Computed values

Within HSE, rhombohedral Bi2Te3 [R-3c, rhombohedral] is found to have a calculated band gap Eg of 0.77 eV. Experiment gives Bi2Te3 (rhombohedral tetradymite, R-3m) a band gap of 0.17 eV.
Within GGA-PBEsol, trigonal MgCa5Te6 [P31m, trigonal] (remark: doubtful: the cell and its end members may not have kept one structure) is found to have a mixing energy relative to MgTe and CaTe in the P63mc structure of 20.38 meV per atom.
Within r²SCAN, rhombohedral InScN [R-3m, rhombohedral] is found to have a heat of formation of -1.06 eV/atom.
rhombohedral VS2 [R3m, rhombohedral] (uniaxial [1-100] strain of -3.6%) was studied in PBEsol+SOC, where its density of states within about 0.2 eV of the Fermi energy equals 0.641 states/eV per atom, its largest atomic spin magnetic moment equals 0.611 Bohr magnetons and its largest orbital moment magnitude on any atom equals 0.001 Bohr magnetons.
Within rVV10, MoS2 [P63mc] is found to have a ρ of 4.838 g/cm³, an average nearest-neighbor distance of 2.452 angstrom, a unit-cell parameter a of 3.244 angstrom, a lattice parameter c of 12.06 angstrom and a Mo-site bond length averaged over the 6 nearest neighbours of 2.452 angstrom. In the lab, MoS2 (molybdenite, P63/mmc) shows a density of 5.06 g/cm³.
Within r²SCAN, hexagonal Mn2CSb [P6_3/mmc, hexagonal] (in the unit cell of Nb2CSb) is found to have a softest optical mode frequency at q = 0 (negative if unstable) of 23.88 cm^-1.
Within GGA-PBEsol, HfNi2P2 [P-3m1] is found to have a bulk modulus K of 180 GPa.
monoclinic SO2 [P2_1, monoclinic] (pressure: 6 GPa) was studied in rVV10, where its calculated band gap Eg equals 1.46 eV.
tetragonal AlBAs2 [P-4m2, tetragonal] (+1.5% isotropic strain within the (001) plane) was studied in r²SCAN (remark: without LO-TO splitting), where its maximum zone-center phonon frequency (no LO-TO splitting) equals 616 cm^-1.
Within B1WC, monoclinic Mg3CdS2Te2 [Pm, monoclinic] is found to have a calculated Eg (direct) of 1.830 eV.
Within PET-MAD-S 1.6 (machine-learned potential), rhombohedral Ga3ZnHf2 [R-3m, rhombohedral] is found to have a softest optical mode frequency at q = 0 (negative if unstable) of 78.08 cm^-1.
Within GGA-PBEsol, spinel Ni2GeO4 (pressure: 16 GPa) is found to have an average volume per atom of 9.2 A^3/atom.
Within GGA-PBEsol, cubic GaTa3 [Pm-3n, cubic] is found to have a density of states within about 0.2 eV of the Fermi energy of 1.335 states/eV per atom.
Within GGA-PBEsol, tetragonal GaFeMg [I4mm, tetragonal] (remark: not the ground state) is found to have a softest optical mode frequency at q = 0 (negative if unstable) of 188.9 cm^-1.
Within r2SCAN+SOC, CrO [P42/mmc] (remark: not the ground state) is found to have a total magnetic moment per atom of 1.69 μ_B/atom.
Within r²SCAN, BaGa2Se4 [I4/m] is found to have a heat of formation of -1.21 eV/atom.
Within GGA-PBEsol, monoclinic CuYTe2 [Cm, monoclinic] is found to have a highest Gamma-point phonon wavenumber of the calculated cell of 184.4 cm^-1.
cubic Rh2YCa [Fm-3m, cubic] (in the unit cell of CaYPt2) was studied in GGA-PBEsol, where its resistivity ρ at 300 K equals 4.4 micro-ohm cm.
Within vdW-DF-cx, Hf2ZrC3 [I4/mmm] is found to have a density of states within about 0.2 eV of the Fermi energy of 0.141 states/eV per atom.
tetragonal Al2GaIn2As5 [I-4m2, tetragonal] was studied in GGA-PBEsol (remark: without LO-TO splitting), where its maximum zone-center phonon frequency (no LO-TO splitting) equals 364 cm^-1.
Within EAM (force field), triclinic MoTa5 [P-1, triclinic] is found to have an average volume per atom of 17.6 A^3/atom.
Within LDA, cubic CuLaMg2 [F-43m, cubic] is found to have a density of states within about 0.2 eV of the Fermi energy of 0.399 states/eV per atom and an average Fermi velocity of 3.774 10⁵ m/s.
ZrSi2 [P6422] was studied in LDA (VWN), where its calculated band gap Eg equals 0.00 eV. When ZrSi2 (phase not stated) is measured, the band gap is 0 eV (metallic, no gap).
rhombohedral AlBi3Se6 [R3m, rhombohedral] was studied in vdW-DF3-opt2, where its average volume per atom equals 26.9 A^3/atom.